First-principles data

When InGa2N2As (Imm2) (+1.5% biaxial strain in the (001) plane, other dimensions held) is calculated with LDA, the density of states within about 0.2 eV of the Fermi energy is 0.159 states/eV per atom, the ΔE vs. the undeformed cell is 5.830 meV per atom and the mean in-plane normal stress in the tension-positive convention is 3.820 GPa.

We ran PBEsol on monoclinic CaGaAlSe2S2 (P2_1) (ε_biax = +0.8% in the (010) plane) and found that its volume is 24.3 Å^3/atom.

We ran PBEsol on trigonal Sr2Zn2O2SeTe (P3m1) (constrained to the Ba2Zn2O2SeTe lattice) and found that its theoretical bandgap energy is 0.76 eV.

When trigonal Hf2TiS2Se4 (P3m1) is calculated with rVV10, the compression modulus is 37 GPa.

When tetragonal BaYSb (P4/nmm) is calculated with PET-OMat-S (machine-learned potential) (remark: without LO-TO splitting), the ω_max(Γ) is 164 cm^-1.

We ran TM on tetragonal CuO (P4_2/mmc) (uniaxial strain ε = -0.8% along [100]) and found that its volume is 10.8 Å^3/atom. Experimentally, unstrained CuO (C2/c) has a volume of 10.11 Å³/atom (diffraction).

We ran r2SCAN on trigonal Y3AsTe2 (P-3m1) (ε_biax = +0.75% in the (0001) plane) and found that its density of states within about 0.2 eV of the Fermi energy is 0.444 states/eV per atom, its ΔE vs. the undeformed cell is 1.033 meV per atom and its mean in-plane normal stress in the tension-positive convention is 0.754 GPa.

We ran r2SCAN on Pb2SnSTeSe (Imm2) and found that its heat of formation is -0.50 eV per atom.

We ran PBEsol on tetragonal MgIrCu2 (P4/mmm) and found that its θD^el is 346.6 K.

When Sc6Ir3Cu2Ag (Immm) is calculated with r2SCAN-L, the heat of formation is -0.71 eV per atom.

We ran r2SCAN on monoclinic Cd3In2GaP3Se3 (Cm) (external pressure of 3 GPa) and found that its theoretical bandgap energy is 1.22 eV.

When orthorhombic ordered Al0.25Sc0.25In0.5N (Cmmm) is calculated with SCAN, the theoretical bandgap energy is 1.52 eV.